DFT results

[revTPSS] PbCdSeTe in R3m, uniaxial strain ε = -1.6% along [0001]: E_strain = 0.877 meV atom⁻¹, σ (uniaxial, tension positive) = -0.608 GPa
[PBE+U] Rb2Co4O7 in C2/m: atomic volume = 12.0 A^3/atom
[GGA-PBE] PX-phase PbTiO3, uniaxial strain ε = -1% along [110]: c-axis lattice parameter = 3.808 Å, volumetric mass density = 6.638 g/cc, mean nearest-neighbour distance = 1.931 Å, shortest bond length from Pb to its first coordination sphere = 2.257 Å, longest Pb bond length in the first coordination shell = 2.610 Å, average strain perpendicular to the loading direction = 0.150 %; vs experiment: unstrained PbTiO3 (P4mm): density 7.72 g/cm³ (ceramic); unstrained PbTiO3 (I4/m): a = 12.385, c = 3.82 Å (293 K, diffraction)
[LAK] alpha-Ga, (100) in-plane biaxial strain of +1%, no out-of-plane cell relaxation: D(E) averaged from about 0.2 eV below to about 0.2 eV above EF = 0.174 states/eV per atom, mean carrier speed at the Fermi energy = 8.382 10⁵ m/s
[GGA-PBEsol] Ti5NbN6 in C2/m, (001) plane strained biaxially by +3%: a-axis lattice constant = 10.23 Å, unit cell dimension b = 3.085 Å, c-axis lattice parameter = 8.437 Å, volumetric mass density = 5.812 g/cc, mean nearest-neighbour distance = 2.098 Å, shortest bond length from Nb to its first coordination sphere = 2.153 Å
[rev-vdW-DF2] TaMoSe2Te2 in P3m1, (0001) plane strained biaxially by +2.4%: D(E) averaged from about 0.2 eV below to about 0.2 eV above EF = 0.529 states/eV per atom, E_strain = 13.35 meV atom⁻¹, direction-averaged in-plane stress σip (positive for tension) = 3.710 GPa
[GGA-PBE] tetragonal SrHfO3 in I4/mcm, (001) plane strained biaxially by -0.8% (remark: doubtful): hole effective mass (harmonic mean over directions) = 2.304 m_0
[DFT-LDA] LaFeO3 in Pm-3m, at 3 GPa: calculated band gap = 0.00 eV
[MACE-MPA-0 (machine-learned potential)] Au2Ni3Sb2 in Cm: polycrystalline shear modulus in the Voigt-Reuss-Hill approximation = 29.26 GPa, E_VRH = 80.08 GPa, polycrystalline Poisson's ratio ν (Hill average) = 0.368, longitudinal acoustic velocity (polycrystalline average) = 3.538 km s⁻¹, polycrystalline transverse sound velocity = 1.615 km s⁻¹, Debye temperature from elastic constants = 209.9 K
[PBEsol+D3(BJ)] CdB2I8 in P-3m1, lattice fixed to that of ZnB2I8 (remark: doubtful): me* = 1.01 m_0
[GGA-PBE] PbTe in P63/mmc, -4.5% biaxial strain in the (0001) plane: E_strain = 24.34 meV atom⁻¹, direction-averaged in-plane stress σip (positive for tension) = -2.471 GPa
[GGA-PBEsol] InAlPAs in Pmm2: E_form = -0.34 eV/atom
[GGA-PBE] GeSb2S4 in I-4m2 (remark: without LO-TO splitting): highest phonon wavenumber at q = 0 (without LO–TO splitting) = 220 1/cm
[B3LYP] Ge5Si3 in Cm, uniaxial strain ε = -3% along [010] (remark: doubtful: the k-points may have missed a band edge, or a crossing of bands): calculated band gap = 1.12 eV
[GGA-PBEsol] Hf2N2O in I4/mmm, at 4.5 GPa: atomic volume = 16.6 A^3/atom
[GGA-PBEsol] Al2MoO6 in P-31m: static k value = 29.9
[PBE+U] zincite (ZnO), uniaxial strain ε = +1.6% along [1-100]: atomic volume = 11.8 A^3/atom; vs experiment: unstrained ZnO (P63mc): volume 11.80 Å³/atom (diffraction)
[GFN1-xTB (tight binding)] Ga6N5P in Cm: B0 = 86 GPa
[MEAM (force field)] TiNiAl in Amm2, uniaxial strain ε = +2% along [010]: E_strain = 2.379 meV atom⁻¹, σ (uniaxial, tension positive) = 2.795 GPa
[r2SCAN+rVV10] In4S3Te3 in C2/m, (100) plane strained biaxially by -2%: D(E) averaged from about 0.2 eV below to about 0.2 eV above EF = 0.122 states/eV per atom, E_strain = 7.177 meV atom⁻¹, direction-averaged in-plane stress σip (positive for tension) = -2.086 GPa
[r2SCAN meta-GGA] InGa2AlAs4 in R3m, lattice fixed to that of InGa2AlP4: mean nearest-neighbour distance = 2.396 Å, As-site bond length averaged over the 4 nearest neighbours = 2.416 Å
[GGA-PBEsol] CaF2 in Fm-3m: a-axis lattice constant = 5.427 Å, volumetric mass density = 3.245 g/cc, mean nearest-neighbour distance = 2.350 Å, shortest bond length from F to its first coordination sphere = 2.350 Å, longest F bond length in the first coordination shell = 2.350 Å; vs experiment: a = 5.46 Å (fluorite, 298 K), density 3.2 g/cm³ (fluorite, colorless)
[r2SCAN meta-GGA] InTe in Fm-3m, (001) plane strained biaxially by +0.5%: atomic volume = 30.4 A^3/atom; vs experiment: unstrained InTe (Fm-3m): volume 29.22 Å³/atom (diffraction)
[GGA-PBEsol] WVO4 in Cmmm, -3% strain along the [100] axis, no transverse cell relaxation: magnetic moment = 0.00 μB per atom
[GGA-PBE] CdHg3Zn2S6 in P3m1: a-axis lattice constant = 4.091 Å, c-axis lattice parameter = 20.26 Å, volumetric mass density = 5.866 g/cc, mean nearest-neighbour distance = 2.470 Å
[WC] MoN in P63/mmc: D(E) averaged from about 0.2 eV below to about 0.2 eV above EF = 0.395 states/eV per atom
[LAK] PbHfO3 in Pm-3m, on the lattice of PbTiO3: hole effective mass (harmonic mean over directions) = 0.436 m_0
[revPBE] chalcopyrite CdSnAs2 in I-42d: B0 = 46 GPa
[GGA-PBE] Sc2AlN3 in Immm, lattice fixed to that of Sc2GaN3: lowest q = 0 optical phonon frequency ν_opt (minus sign if imaginary) = -106.9 1/cm, average high-frequency dielectric constant = 9.156, direction-averaged n(0) = 3.026
[GGA-PBEsol] In3Ga2P3As2 in R3m, at 3 GPa (remark: without LO-TO splitting): highest phonon wavenumber at q = 0 (without LO–TO splitting) = 352 1/cm
[HSEsol] Sc3InN4 in Cmmm, uniaxial strain ε = +2% along [001]: calculated band gap = 1.74 eV
[MS2] PbCaZr2O6 in I-42m: atomic volume = 13.5 A^3/atom